| Formula | Space group | Case | Method | Result | observed |
|---|---|---|---|---|---|
| SrB$_{2}$S$_{4}$ | No. 161 | - | r2SCAN | mean atomic volume 22 Å3/atom | SrB2S4 (R-3): volume = 21.93 Å³/atom (diffraction) |
| PbPo$_{6}$Te$_{2}$ | No. 129 | non-spin-polarized | r2SCAN | mean atomic volume 36 Å3/atom | - |
| matlockite-type strontium bromide fluoride | No. 129 | - | r2SCAN | D$_{calc}$ 4.70 g/cm³; ΔE vs. competing phases -60 meV/atom; E$_{coh}$ 4.72 eV/atom | - |
| Li$_{4}$BN$_{2}$Cl | No. 123 | - | r2SCAN | D$_{calc}$ 1.61 g/cm³; ΔE vs. competing phases 24 meV/atom | - |
| Ba$_{2}$Hg$_{2}$As | No. 166 | - | r2SCAN | mean atomic volume 34 Å3/atom | - |
| ZrO$_{2}$ (zirconium oxide) | No. 11 | - | r²SCAN+rVV10 | D$_{calc}$ 5.83 g/cm³; E$_{coh}$ 7.67 eV/atom | ZrO2 (phase not stated): cohesive energy = 7.6 eV per atom; ZrO2 (α, monoclinic, P21/c): density = 5.68 g/cm³ (293 K) |
| PdPtCuGa | No. 129 | - | PBEsol | D$_{calc}$ 13.22 g/cm³; total DOS at the Fermi energy 0.26 per eV per atom | - |
| BaGe | Cmcm | - | r²SCAN+rVV10 | D$_{calc}$ 5.38 g/cm³; ΔE vs. competing phases -33 meV/atom; E$_{coh}$ 3.89 eV/atom; total DOS at the Fermi energy 0.24 per eV per atom | - |
| Ac$_{2}$CoFeO$_{6}$ | No. 12 | - | r²SCAN+U | D$_{calc}$ 8.87 g/cm³ | - |
| Ag10Te4Br3 | Cmcm | - | r²SCAN, quasi-harmonic to first order | mean linear thermal expansion coefficient at 300 K from r2SCAN 27.1 10⁻⁶/K; r2SCAN Grüneisen parameter γ at 300 K 2.01; (∂P/∂T)_V at 300 K (r2SCAN) 3.29 MPa/K; r2SCAN a-axis CTE at 300 K -2.1 10⁻⁶/K; coefficient of thermal expansion α$_{b}$ in the b direction at 300 K calculated with r2SCAN 62.4 10⁻⁶/K; c-axis CTE at 300 K (r2SCAN) 21.0 10⁻⁶/K | - |
| Hf$_{2}$In$_{2}$CCl$_{2}$ | No. 166 | - | r²SCAN+rVV10 | D$_{calc}$ 7.29 g/cm³; ΔE vs. competing phases 78 meV/atom; E$_{coh}$ 5.30 eV/atom; total DOS at the Fermi energy 0.33 per eV per atom | - |
| Zn$_{2}$TeI$_{2}$ | No. 119 | - | r²SCAN+rVV10 | E$_{f}$ -0.6 eV/atom | - |
| Na$_{5}$LuW$_{4}$O$_{16}$ | No. 12 | - | HSE06 | theoretical band gap E$_{g}$ 4.2 eV | - |
| beta-cuprous iodide | No. 164 | - | r²SCAN+D4 | CBM effective mass 0.26 m_0 | CuI (F-43m): electron mass = 0.33 m_e (weighted average over directions) |
| B2 LiMg | No. 221 | - | PBEsol | minimum eigenvalue of the electron-phonon resistivity tensor ρ$_{e}$-ph at 300 K 6.84 μΩ-cm; ratio of the largest to the smallest principal resistivity 1.00; ρ$_{ph}$(77 K) from Ziman's resistivity formula 0.87 μΩ-cm; phonon-limited (1/ρ)(dρ/dT) at T = 300 K 0.38 % per K; Drude scattering time τ at 300 K 14.5 fs; ħω_p (PBEsol) 7.02 eV | - |
| Th$_{3}$CO | No. 156 | - | r2SCAN | mean atomic volume 22 Å3/atom | - |
| NiHfS$_{2}$ | No. 156 | temperature: 600, doping: 21 | scattering in proportion to the density of states in r²SCAN with spin-orbit coupling | S (n-type, 10²¹ cm⁻³, 600 K, 1/τ ∝ DOS) -78 μV/K; Seebeck coefficient at 600 K and a hole concentration of 10²¹ cm⁻³ with a scattering rate proportional to the density of states -18 μV/K | - |
| KVBr$_{6}$ | No. 15 | - | r²SCAN, of the electrons alone, at long wavelengths | optical birefringence 0.672; optical index n 3.269 | - |
| NiPd$_{2}$Te$_{2}$ | No. 72 | - | r2SCAN | mean atomic volume 19 Å3/atom | - |
| KAcO$_{2}$ | No. 166 | - | r²SCAN, of the electrons alone, at long wavelengths | optical index n 1.835; optical birefringence 0.166 | - |
| Cs$_{3}$Sn$_{2}$Br$_{9}$ | No. 156 | - | r2SCAN | net spin moment 0.0 Bohr magnetons per atom | - |
| KNa$_{2}$Ag$_{3}$P$_{2}$ | No. 166 | - | r2SCAN | E$_{f}$ -0.4 eV/atom | - |
| FrLaO$_{2}$ | No. 194 | - | DD-RSH-CAM with spin-orbit coupling | theoretical band gap E$_{g}$ 5.2 eV | - |
| YRuPO | No. 129 | wavelength: 633, thickness: 10 | r2SCAN | CIE 1976 a,b chroma 1; solar-weighted absorptance of a planar surface 62 %; light transmittance τ$_{v}$ for a 10-nm-thick layer 31 %; bandwidth of hyperbolic dispersion 0.46 eV | - |